Simulation summary

formula	symmetry	case	functional	cell volume per atom [Å³ per atom]	expt.
Sr2AsBr	R-3m	+1.2% biaxial strain in the (0001) plane	vdW-DF-cx	32.6	-
monoclinic HgCu2SiSe3S	No. 8	-	r2SCAN meta-GGA	21.6	-
hexagonal CaNaAt3	No. 194	at 3 GPa	GAM	42.6	-
monoclinic SnGe	No. 12	at 2 GPa	HSE06 hybrid DFT	27.7	-
monoclinic SnGeSTe	No. 6	(100)-plane biaxial strain: +1%	optB86b-vdW	28.3	-
tetragonal SnHgCuLiS4	No. 82	-	r2SCAN meta-GGA	22.0	-
cubic SnTaBa2O6	No. 225	-	r²SCAN+D3(BJ)-ATM	14.9	-
monoclinic AlZr2Si2	No. 15	-	GGA-PBEsol	16.7	-
tetragonal CuO	No. 131	-	DFT-LDA	10.3	CuO (C2/c): volume = 10.11 Å³/atom (diffraction)
hexagonal CoAuSe2	No. 194	-	r2SCAN meta-GGA	19.7	-
cubic AgLi	No. 227	-	r2SCAN meta-GGA	16.5	AgLi (Pm-3m): volume = 15.90 Å³/atom (diffraction)
vacancy-ordered double perovskite TiRb2Br6	-	-	r²SCAN+D3(BJ)	31.4	-
trigonal TiHfNS	No. 164	-	r2SCAN meta-GGA	13.3	-
orthorhombic Mg2Sr2SeS3	No. 25	-	PET-OMat-S (machine-learned potential)	24.4	-
AgCaScF6	P3	-	vdW-DF2	12.7	-
orthorhombic Zn3TeS2	No. 24	(001)-plane biaxial strain: +1%	Stillinger-Weber (force field)	21.6	-
trigonal Al3NPAs	No. 156	-	GGA-PBEsol	17.5	-
stannite Cu2HgGeS4	I-42m	-	HSE12s+SOC	20.2	volume = 19.84 Å³/atom (diffraction)
tetragonal BiVTi2	No. 123	-	HSE06 hybrid DFT	17.5	-
trigonal WTiS3Se	No. 156	-	optB88-vdW	19.5	-
NaN3	R-3m	-	r²SCAN+D4	14.0	-
triclinic ZrHf3O8	No. 1	-	r2SCAN meta-GGA	11.2	-
CsKPb2O3	C2	-	r²SCAN+rVV10	23.8	-
cubic Cu2AgTa	No. 225	-	r2SCAN meta-GGA	14.2	-